Computed values

Crystal  Space group  Case  Functional  Remark  Cell volume per atom [Å³/atom]  experimental value
ilmenite CdSnO3  R-3, rhombohedral  under uniaxial strain of +1.2% in the [1-100] direction  DFT-PBEsol  -  13.0  -
SrLi2InGe  I4mm, tetragonal  -  DFT-r2SCAN  -  23.9  -
Tl2LiAlH6  Fm-3m, cubic  -  DFT-PBEsol  -  11.7  -
CsPbCO3H  P-6m2, hexagonal  -  DFT (LDA)  -  16.6  -
CoW  Pm-3m, cubic  -  SevenNet-l3i5 (machine-learned potential)  not the ground state  13.6  -
Fe2Pt5Ni3  C2/m, monoclinic  under uniaxial strain of +2% in the [010] direction  DFT-PBEsol  -  13.2  -
PbRuO3  P21/m, monoclinic  -  HSE06+D3  -  13.1  -
Pb2AlTaO6  P4/mmm, tetragonal  -  MS2  -  12.2  -
Nb2WReSe8  Pmm2, orthorhombic  -  rVV10  -  21.9  -
ordered TiS1.5Se0.5  Pm, monoclinic  -  rev-vdW-DF2  -  19.5  -
YHfPt2  P4/mmm  -  MACE-MPA-0 (machine-learned potential)  -  20.2  -
BaScB2O6  R-3, rhombohedral  -  DFT-PBEsol  -  12.9  -
ordered VS1.5Se0.5  P3m1, trigonal  -  r2SCAN+D3(BJ)  -  17.9  -
Al2W2O7  C2/m  at 10 GPa  r2SCAN+SOC  -  10.3  -
rutile VO2  -  -  DFT-PBEsol  -  9.6  volume = 9.77 Å³/atom (diffraction)
BaSrRu2O6  P63/mmc, hexagonal  under an applied pressure of 6 GPa  PET-OMAD-S (machine-learned potential)  -  12.3  -
C28H22O2S4  P21/c, monoclinic  -  HSE06+D3(BJ)  doubtful: the cell isn't fully relaxed  10.7  volume = 10.96 Å³/atom (173 K, diffraction)
ZrHg2Sb  I-4m2, tetragonal  (001) biaxial strain, ε = -1.6%  PET-MAD-S 1.6 (machine-learned potential)  -  21.8  -
MnAgTl2Te4  I-42m, tetragonal  -  DFT-PBEsol  -  34.1  -
CsTlCu2Cl4  I222, orthorhombic  -  DFT-r2SCAN  -  30.6  -
CsCN  Pmmn, orthorhombic  -  DFT (LDA)  -  27.9  -
rock-salt GaN  Fm-3m, cubic  -  DFT-HSE06  -  9.3  GaN (P63mc): volume = 11.52 Å³/atom (diffraction)
In3Al3P4As2  P3m1  -  DFT-r2SCAN  -  23.8  -
Ba3Ta2CrO9  P-3m1, trigonal  under uniaxial strain of +2% in the [0001] direction  DFT-PBEsol  -  13.1  -
TiSn2Pt2Se10  C2/m, monoclinic  under an applied pressure of 3 GPa  rev-vdW-DF2  -  21.9  -
Al3GaGe4Se4  Pm, monoclinic  -  DFT (LDA)  -  23.4  -
Y3Au2Ag3  P-62m, hexagonal  under uniaxial strain of +2% in the [11-20] direction  SevenNet-l3i5 (machine-learned potential)  -  23.4  -
Ta3Pd2  I4/mmm, tetragonal  (100) biaxial strain, ε = -1.5%  PET-OMAD-S (machine-learned potential)  -  16.3  -
MoRu8  I4/mmm, tetragonal  -  HSE03  -  13.5  -
FeRh3Al2  P4/mmm, tetragonal  (001) biaxial strain, ε = -1.6%  PET-OMat-S (machine-learned potential)  -  13.4  -
AsP  C2/m, monoclinic  under an applied pressure of 0.5 GPa  mBEEF  doubtful: it relaxed to a cell whose proportions differ from the given one's by over 8%  25.1  -
RbTlP  C2/m, monoclinic  -  DFT-r2SCAN  -  30.4  -